crystal & symmetry & method & isotropic shear modulus [GPa] & isotropic Young's modulus [GPa] & isotropic Poisson's ratio & elastic constant C11 [GPa] & elastic constant C12 [GPa] & elastic constant C13 [GPa] & measured \\
\hline
rock-salt tin telluride & Fm-3m & r²SCAN+rVV10 & 31.7 & 77.6 & 0.223 & 137 & 1.8 & 1.8 & shear modulus = 19.7 GPa (ultrasonic pulse echo), Young's modulus = 51.2 GPa (ultrasonic pulse echo), Poisson's ratio = 0.267 (isotropic average of measured elastic constants), C11 = 112.5 GPa (298 K), C12 = 7.5 GPa (298 K) \\